Simulation summary

Cu2InGaSe4 (I-42m), +1.5% uniaxial strain along [001] by DFT (PBE) → cell length a 5.755 Å, unit-cell edge length c 11.67 Å, mass per unit volume 5.391 g/cm^3, average nearest-neighbor distance 2.475 Å, shortest center-to-vertex distance in the In coordination polyhedron 2.653 Å, largest In–ligand distance in the first coordination shell 2.653 Å
ordered Sn0.25Si0.75O2 (Cmmm) by DFT (PBEsol) → mass per unit volume 5.166 g/cm^3, average nearest-neighbor distance 1.808 Å, cell length a 6.038 Å, cell length b 6.221 Å, unit-cell edge length c 5.664 Å, ⟨d_NN⟩ (Sn site, 6-fold coordination) 2.006 Å
Nb1 O4 Ti1 (I-4m2), uniaxial strain ε = +0.8% along [110] by WC → mean atomic volume 12.2 Å^3/atom
Mo2Se3Te (P3m1), +1.6% biaxial strain in the (0001) plane by GW (G0W0 from PBEsol) → computed band gap E_g 0.88 eV [observed: Mo2Se3Te (alloy, P63/mmc): optical gap = 1.42 eV (1 layer, photoluminescence peak)]